Ti2Ta in P3m1, #156; EAM (force field) (remark: without LO-TO splitting); highest Γ-point phonon frequency 264 1/cm
IrRuNi2Si4 in Pm, #6; PET-OMat-S (machine-learned potential); bulk elastic modulus 174 GPa
monoclinic zirconium oxide; DFT (PBEsol); calculated direct band gap 3.624 eV [experiment: smallest direct gap = 5.3 eV (monoclinic, electron energy loss spectroscopy)]
rock-salt zirconium mononitride in Fm-3m, #225; CHGNet 0.3.0 (machine-learned potential); speed of sound (longitudinal, polycrystalline) 6.318 km/s; vt (polycrystal) 2.598 km/s; θD^el 379.4 K [experiment: Debye temperature = 515 K (calorimetric)]
EuBi2O4Br in P4/mmm, #123, -1.2% biaxial strain parallel to (001); PET-OMat-S (machine-learned potential); strain energy 3.250 meV/atom; mean in-plane stress σ∥ (positive = tensile) -2.385 GPa
1T-titanium(IV) sulfide in P-3m1, #164, +1% biaxial strain parallel to (0001); DFT-LDA; strain energy 2.110 meV/atom; mean in-plane stress σ∥ (positive = tensile) 1.863 GPa
tin(IV) sulfide, 2D sheet, biaxial strain ε∥ = +2%; HSEsol; valence band maximum below the vacuum level 7.5 eV
magnesium aluminum oxide in R3m, #160, -1.5% biaxial strain parallel to (0001); DFT (PBE); static εr 9 [experiment: unstrained MgAl2O4 (spinel, Fd-3m): static permittivity = 8.4 (single crystal, 100 Hz to 100 kHz)]